DFT results

We ran HSE06@PBE on InGa2N3 (space group P3m1) ((0001)-plane biaxial strain: +1%) and found that its calculated band gap is 1.4 eV.

When LiFeBiNbO6 (space group Pm) is calculated with WC, the calculated band gap is 0.6 eV.

When rutile germanium dioxide (at a pressure of 5 GPa) is calculated with PBE0, the calculated band gap is 4.6 eV. Experimentally, GeO2 (rutile, P42/mnm) at ambient pressure has a band gap of 4.68 eV (10 K, optical absorption).

When HfSnSi2O8 (space group I-4m2) (under biaxial strain of -3.6% in the (001) plane, other dimensions fixed) is calculated with DFT-r2SCAN, the calculated band gap is 4.1 eV.